DFT results

AlGeSb (P3̄m1); vdW-DF2; formation enthalpy -0.1 eV atom⁻¹
TaRuCoGa (F-43m); PBEsol+DMFT; maximum PM-phase persistent d-shell moment 0.549 μ_B; largest instantaneous d-shell moment m_inst 1.483 μ_B; m*/m_band 1.722
Fe₇Al (I4/mmm), (001) biaxial strain, ε∥ = +3.6%, ε⊥ = 0; GGA-PBEsol; net magnetic moment μ 2.0 μ_B/atom
monoclinic Cr₃Te₄; GGA-PBEsol; density of states within about 0.2 eV of the Fermi energy 0.445 states/eV per atom; electron spin polarization in an energy window around EF 32.17 %; largest local magnetic moment (spin contribution) 3.180 μ_B; vs observed: ordered moment = 2.68 μB (monoclinic, single crystal, for Cr, 3 K, field-dependent magnetization M(H))
Ta₂WMo₆ (C2/m), uniaxially strained by +1% along [001]; r²SCAN; density of states within about 0.2 eV of the Fermi energy 0.460 states/eV per atom; total energy per atom referenced to zero strain 1.480 meV per atom; uniaxial stress (+ tensile, − compressive) 3.048 GPa
Ba3CaSn2O8 (P-3m1); r²SCAN; formation enthalpy -2.5 eV atom⁻¹
T1-Mo₅Si₃, uniaxially strained by +0.75% along [110]; r²SCAN; lattice constant a 9.676 angstrom; cell length c 4.886 angstrom; volumetric mass density 8.189 g/cm^3; avg. NN distance rNN 2.511 angstrom; minimum first-shell coordination distance d_min of Mo 2.443 angstrom; first-shell Mo bond distance (max.) 3.254 angstrom; vs observed: unstrained Mo5Si3 (D8m, I4/mcm): density = 8.12 g/cm³; unstrained Mo5Si3 (W5Si3 type, I4/mcm): a = 9.642, c = 4.905 Å
W₂Ir₃Ni₃ (P6̄m2); r²SCAN (remark: doubtful: it includes the strain energy of another functional's geometry); formation enthalpy -0.2 eV atom⁻¹
Sr₂RuRhO₆ (R3̄); CHGNet 0.3.0 (machine-learned potential); C44 40.06 GPa; Poisson's ratio (Voigt–Reuss–Hill average) 0.378; polycrystalline longitudinal elastic wave velocity vl 5.615 km s⁻¹; transverse acoustic velocity vT in polycrystalline form 2.490 km s⁻¹; Debye temperature derived from elastic moduli 359.8 K
GaInO₃ (R3m); HSE; theoretical band gap 1.9 eV; vs observed: GaInO3 (β-Ga2O3 type, C2/m): band gap = 3.3 eV (approximate)
CdO (Fm3̄m); rev-vdW-DF2; volume per atom 13 Å^3/atom; vs observed: volume = 12.94 Å³/atom (diffraction)
SrHg₂InBi (C2/m); MACE-MPA-0 (machine-learned potential); formation enthalpy -0.3 eV atom⁻¹
Mg2Y3Ga (P-3m1); SevenNet-l3i5 (machine-learned potential); incompressibility 48 GPa
Sr₂Hg₂As₃ (C2/m); SevenNet-l3i5 (machine-learned potential); formation enthalpy -0.7 eV atom⁻¹
Pb₂AlNbO₆ (Fm3̄m), uniaxially strained by -1.2% along [110]; GLLB-SC; hole conductivity effective mass (directional harmonic mean) 0.510 m_0
Li₂Ga₂Se₃Te (C2); r²SCAN; transverse acoustic velocity vT in polycrystalline form 2.045 km s⁻¹; Debye temperature derived from elastic moduli 232.4 K